RPBE gives a (101̄0) slab of magnesium lithium phosphide (MgLiP) in P6̄2m, hexagonal (11.3 Å thick film) a theoretical VBM–CBM gap of 0.7 eV. Experiment gives bulk MgLiP (cubic MgAgAs type (C1b, half-Heusler), F-43m) a band gap of 2.3 eV (powder, 300 K, UV-Vis diffuse reflectance).
r²SCAN predicts that silver iron arsenide (AgFeAs) in P4/nmm, tetragonal (remark: doubtful) has a density of states within about 0.2 eV of the Fermi energy of 0.400 states/eV per atom.
r²SCAN gives PbCdSSe in P3m1 an a of 4.064 Å, a unit-cell parameter c of 6.996 Å, a calculated density of 7.145 g/cm^3, a ⟨dNN⟩ of 2.855 Å and a minimum interatomic distance of 2.751 Å.
HSE06@PBE predicts that a (010) slab of monoclinic HfO₂ in P2₁/c, monoclinic (5.2 Å thick film) has an electron affinity χ of 1.7 eV. Experimentally, HfO2 (phase not stated) has an electron affinity of 2.7 eV.